Benchmark for C9H11AlO2Se (P-1)

Volume: experiment: 11.39 Å³/atom (163 K, diffraction) | calculated: HSE06+D3 11.12 Å³/atom; r2SCAN+rVV10 10.62 Å³/atom; PET-OMat-S+D3(BJ) (machine-learned potential) 10.62 Å³/atom; r2SCAN+D3(BJ) 10.72 Å³/atom